Simulation summary

compound & symmetry & system & functional & cell volume per atom [Å³ per atom] & experiment \\
\hline
monoclinic SnSc2S4 & P2/m, monoclinic & - & r²SCAN & 23.1 & - \\
2H-molybdenum diselenide & - & - & r2SCAN+rVV10 & 21.0 & - \\
orthorhombic Al2Zr4N & Pmma, orthorhombic & - & PBEsol & 18.4 & - \\
rhombohedral TiAlLaSrO6 & R3, rhombohedral & - & r2SCAN+U & 11.4 & - \\
tetragonal Sc5Ca2As5S2 & I4/mmm, tetragonal & - & r²SCAN & 21.2 & - \\
monoclinic Ba2B2O5 (barium pyroborate) & P21/c, monoclinic & - & r²SCAN & 15.9 & - \\
rhombohedral Th3N4 (thorium(IV) nitride) & R-3m, rhombohedral & - & r²SCAN & 17.0 & volume = 16.94 Å³/atom (diffraction) \\
ThMo6As2Te6 & R-3 & - & r²SCAN & 23.7 & - \\
monoclinic Ge3Mo2O12 & P21/c, monoclinic & - & r2SCAN+rVV10 & 10.4 & - \\
USbSe & P4/nmm & - & r²SCAN & 26.4 & volume = 25.20 Å³/atom (diffraction) \\
trigonal In7TlP8 & P3m1, trigonal & - & r2SCAN+rVV10 & 25.7 & - \\
trigonal GaMg4AgY3K3Se3S9 & P3, trigonal & - & r²SCAN & 25.1 & - \\
triclinic Sr3C14O3 & P-1, triclinic & - & r2SCAN+rVV10 & 11.4 & - \\
2H-silver aluminate & - & - & r²SCAN & 11.0 & volume = 11.09 Å³/atom (diffraction) \\
monoclinic ZnMg5O6 & C2/m, monoclinic & - & HSE06 & 9.3 & - \\
W3Ni4Pt2 & P21/m & - & r²SCAN & 13.3 & - \\
orthorhombic MgPb2Se3 & Pnma, orthorhombic & - & r2SCAN+rVV10 & 27.8 & - \\
tetragonal Zr5Te4 & I4/m, tetragonal & - & r2SCAN+rVV10 & 25.1 & volume = 24.74 Å³/atom (293 K, diffraction) \\
monoclinic AlLiNaCsO3 & Cc, monoclinic & - & PBE0 & 15.2 & - \\
monoclinic BiCsO2 & C2/c, monoclinic & - & r²SCAN & 24.6 & - \\
monoclinic Pa3CsO2N4 & P21/c, monoclinic & - & r2SCAN+rVV10 & 15.9 & - \\
trigonal ordered CuSe0.5S0.5 & P3m1, trigonal & - & r²SCAN & 18.1 & - \\
Zr3N4 & C2/m & no spin & r²SCAN & 14.7 & Zr3N4 (I-43d): volume = 10.94 Å³/atom (diffraction) \\
triclinic Fe5MgO9 & P-1, triclinic & - & HSE06 & 10.0 & - \\